Simulation summary

According to HSEsol, CuAg$_3$Br$_4$ (space group Pm-3m) has a calculated bandgap energy of 1.7 eV.
According to PBEsol, half-Heusler HfNiSn (space group F-43m) (at 8 GPa) has an average volume per atom of 17 Å3/atom. Experimentally, HfNiSn (F-43m) at ambient pressure has a volume of 18.76 Å³/atom (diffraction).